Formula, Space group, Case, experiment, Method, Remark, Result
Ti5Ge3, P63/mcm, -, "formation enthalpy -558.4 kJ/mol (powder, 298 K, Knudsen effusion mass spectrometry)", SCAN, -, enthalpy of formation -0.78 eV/atom
indium fluoride, R-3c, geometry optimized with r2SCAN, band gap 8.2 eV, HSE06, -, calculated minimum direct energy gap 6.47 eV
Mg10Si3O14(OH)4, Pnn2, -, -, r²SCAN+D4, -, c33 296 GPa; c44 94.9 GPa; c66 94.9 GPa
orthorhombic calcium silicon nitride, -, -, "a = 5.123, b = 10.207, c = 14.823 Å (150 K, X-ray diffraction, on the paper's own axes)", revPBE, -, cell parameter a 5.205 Å; unit cell dimension b 10.357 Å; cell parameter along the c axis 14.920 Å
mullite-type Mn2BiO5, -, -, -, r²SCAN+U, in its own antiferromagnetic order, net magnetic moment μ 0.00 μB/atom
niobium pentabromide, P-1, -, "volume 30.28 Å³/atom (215 K, diffraction)", r²SCAN+D4, -, average volume per atom 31.8 A^3/atom
orthoferrite TbFeO3, -, -, -, BLYP, "of the electrons alone, at long wavelengths", refraction index 3.42; Δn 0.195
stannite-type CZTSe, -, -, Cu2ZnSnSe4 (I-4): formation enthalpy -392 kJ/mol (calorimetry of direct synthesis from the elements), r2SCAN, -, enthalpy of formation -0.47 eV/atom
Eu3Sb4S9, Pnma, -, "a = 16.495, b = 4.031, c = 23.843 Å (diffraction, on the paper's own axes)", LDA, -, cell parameter a 15.799 Å; unit cell dimension b 3.927 Å; cell parameter along the c axis 23.000 Å
indium antimonide, -, -, "C44 30.2 GPa (ZnS type, single crystal, adiabatic)", r²SCAN+D4, -, c33 64.9 GPa; c44 29.9 GPa; c66 29.9 GPa
chalcopyrite copper aluminum ditelluride, -, lattice parameters and atomic positions from r2SCAN+rVV10, band gap 2.06 eV, r²SCANh, -, calculated minimum direct energy gap 2.32 eV
strontium nitrate, Pa-3, -, "refractive index 1.586 (single crystal, at 589 nm)", PBE+D3, "of the electrons alone, at long wavelengths", refraction index 1.60; Δn 0.000
SnP2S6, R3, -, -, AM05, it relaxed far from the starting structure, average volume per atom 38.0 A^3/atom
rock-salt rubidium fluoride, Fm-3m, -, "formation enthalpy -554 kJ/mol (cubic, 298 K)", PBEsol, -, enthalpy of formation -2.66 eV/atom
pyrite-type platinum diantimonide, Pa-3, -, a = 6.44 Å (pyrite type), BLYP, -, cell parameter a 6.708 Å
Gd2O3, Ia-3, -, volume 15.70 Å³/atom (diffraction), AM05, -, average volume per atom 15.5 A^3/atom